Computed values

We ran PET-MAD-S 1.6 (machine-learned potential) on Ta2WSi6 (C222) and found that its V/N is 14 A^3/atom.
We ran LDA on Ru2NiAl3 (Cmmm, no. 65) and found that its V/N is 12 A^3/atom.
When ordered HgS0.25Te0.75 (Cm, no. 8) is calculated with r²SCAN, the V/N is 33 A^3/atom.
We ran MACE-MPA-0 (machine-learned potential) on In4BAs2PSb2 (Cm, no. 8) and found that its V/N is 28 A^3/atom.
We ran r²SCAN on In4NAs2Sb (I-42m) (at 0.5 GPa) and found that its V/N is 26 A^3/atom.
We ran r²SCAN on NiAu3 (P4/mmm, no. 123) and found that its V/N is 16 A^3/atom.
When tantalum(V) oxide (C2/m, no. 12) ((100) in-plane biaxial strain of -1%) is calculated with r2SCAN+D3(BJ)-ATM+SOC, the V/N is 17 A^3/atom. In the lab, unstrained Ta2O5 (Pmmm) shows a volume of 12.73 Å³/atom (diffraction).
We ran PBEsol on NiAuAgIn2 (P3m1) and found that its V/N is 19 A^3/atom.
When antiperovskite Li3TeH is calculated with r²SCAN, the V/N is 15 A^3/atom.
When BaSrOsH6 (F-43m) is calculated with HISS, the V/N is 13 A^3/atom.
When Ag3TaS2Te2 (C2, no. 5) is calculated with mBEEF, the V/N is 28 A^3/atom.
When Rb2CrH5 (P4/mmm) is calculated with r²SCAN (remark: not the ground state), the V/N is 18 A^3/atom.